Task: estimate the PET-OMAD-S (machine-learned potential) result for monoclinic ordered RuGe₀.₅Si₀.₅ (P2₁).
Answer: volume per atom 13.5 A^3/atom

Task: estimate the r²SCAN+rVV10 result for beta-PbO.
Answer: volume per atom 19.2 A^3/atom
In experiments on it, the volume is 19.08 Å³/atom (diffraction).

Q: What does SevenNet-0 (machine-learned potential) give for trigonal Ba₂SrTi₃O₉ (barium strontium titanium oxide) (P3̄m1)?
A: The volume per atom is 12.9 A^3/atom.

Task: estimate the SevenNet-l3i5+D3(BJ) (machine-learned potential) result for cubic Ba₂TiSnO₆ (barium titanium tin oxide) (Fm3̄m).
Answer: volume per atom 13.6 A^3/atom